{"compound": "monoclinic NaCaScO3", "space_group": "C2/m, No. 12", "method": "r2SCAN", "compression modulus [GPa]": 119}
{"compound": "hexagonal Zr5IrSb3", "space_group": "P6_3/mcm, No. 193", "method": "r2SCAN", "enthalpy of formation [eV per atom]": -0.84}
{"compound": "orthorhombic ThTaN3", "space_group": "Pnma, No. 62", "method": "r2SCAN", "compression modulus [GPa]": 257}
{"compound": "tetragonal spinel CuRh2O4", "method": "HSE06", "mean atomic volume [Å^3/atom]": 10.7, "observed": "volume = 10.76 Å³/atom (295 K, diffraction)"}
{"compound": "tetragonal Na4Hg3O4", "space_group": "P4/mmm, No. 123", "method": "r2SCAN+rVV10", "crystallographic density D_x [g/cm³]": 7.02, "formation energy with respect to competing phases [meV/atom]": 25, "E_coh [eV per atom]": 2.75}
{"compound": "orthorhombic LuYBr6", "space_group": "Amm2, No. 38", "method": "r2SCAN+rVV10", "total magnetic moment per atom [μB/atom]": 0.00}
{"compound": "orthorhombic CsLuZnS3", "space_group": "Cmcm, No. 63", "method": "r2SCAN", "calculated VBM–CBM gap [eV]": 3.11}
{"compound": "LiBaRhF6", "space_group": "F-43m", "method": "r2SCAN", "total magnetic moment per atom [μB/atom]": 0.00}
{"compound": "tetragonal CsAuO2", "space_group": "I4_1/amd, No. 141", "method": "r2SCAN", "crystallographic density D_x [g/cm³]": 5.61, "formation energy with respect to competing phases [meV/atom]": 41, "E_coh [eV per atom]": 3.30}
{"compound": "monoclinic SbPO2Cl6", "space_group": "C2/m, No. 12", "method": "r2SCAN+D4", "enthalpy of formation [eV per atom]": -1.27}
{"compound": "orthorhombic LiFeO2", "space_group": "Immm, No. 71", "method": "r2SCAN+U", "maximum local moment m_max [Bohr magnetons]": 3.66, "magnetic polarization J [T]": 0.00, "magnetic energy difference ΔE = E_other − E_FM (lowest-energy other order) [meV per magnetic atom]": -283.7, "observed": "LiFeO2 (tetragonal, I41/amd): ordered moment = 4.5 μB (for Fe, 77 K)"}
{"compound": "triclinic (C2H2NCl3)(Cl2)", "space_group": "P-1, No. 2", "method": "r2SCAN+D4", "mean atomic volume [Å^3/atom]": 19.5}
{"compound": "tetragonal Zn2BeCrN4", "space_group": "I-4, No. 82", "method": "r2SCAN", "total magnetic moment per atom [μB/atom]": 0.00}
{"compound": "monoclinic Al(OH)2Br·2H2O", "space_group": "C2/c, No. 15", "method": "r2SCAN+rVV10", "crystallographic density D_x [g/cm³]": 2.28, "formation energy with respect to competing phases [meV/atom]": 3, "E_coh [eV per atom]": 4.05}
{"compound": "trigonal Sb2O3", "space_group": "P321, No. 150", "method": "r2SCAN+rVV10", "crystallographic density D_x [g/cm³]": 4.41, "E_coh [eV per atom]": 4.13, "observed": "Sb2O3 (phase not stated): cohesive energy = 4.14 eV per atom (heats of formation); Sb2O3 (valentinite, Pccn): density = 5.79 g/cm³"}
{"compound": "hexagonal K2Te", "space_group": "P6_3/mmc, No. 194", "method": "r2SCAN", "mean atomic volume [Å^3/atom]": 37.8, "observed": "K2Te (Fm-3m): volume = 45.15 Å³/atom (diffraction)"}
{"compound": "monoclinic Mn4TaS8", "space_group": "Cm, No. 8", "method": "r2SCAN", "crystallographic density D_x [g/cm³]": 4.09, "formation energy with respect to competing phases [meV/atom]": 63, "E_coh [eV per atom]": 4.35}
{"compound": "rhombohedral LaBiOSe2", "space_group": "R-3m, No. 166", "method": "HSE06", "calculated smallest valence-to-conduction band separation at the same k-point [eV]": 1.69}
{"compound": "Cs2SbF5", "space_group": "Cm", "method": "r2SCAN", "calculated VBM–CBM gap [eV]": 5.11}
{"compound": "CaSn", "space_group": "Pm-3m", "method": "PBE", "calculated VBM–CBM gap [eV]": 0.00}
{"compound": "Pt2ZrS6", "space_group": "P-31m", "method": "r2SCAN+rVV10", "total magnetic moment per atom [μB/atom]": 0.00}
{"compound": "hexagonal LiCa2AuP2", "space_group": "P-6m2, No. 187", "method": "r2SCAN+rVV10", "total magnetic moment per atom [μB/atom]": 0.00}
{"compound": "rhombohedral NiPtO2", "space_group": "R-3m, No. 166", "method": "r2SCAN", "maximum local moment m_max [Bohr magnetons]": 1.12, "magnetic polarization J [T]": 0.29, "spin polarization ratio at the Fermi energy (absolute value) [%]": 79, "magnetic energy difference ΔE = E_other − E_FM (lowest-energy other order) [meV per magnetic atom]": 25}
{"compound": "tetragonal LiZn2AlS4", "space_group": "I-42m, No. 121", "method": "HSE06 with spin-orbit coupling", "HSE06 band gap including spin-orbit coupling [eV]": 4.10, "split-off energy Δ_0 at the valence-band maximum in HSE06 [eV]": 0.085, "HSE06 spin splitting at the valence band maximum [meV]": 0.000, "HSE06 Rashba coefficient α_R at the VBM [eV Å]": 0.03, "CBM spin splitting (HSE06) [meV]": 0.000, "CBM Rashba splitting coefficient calculated with HSE06 [eV Å]": 0.00}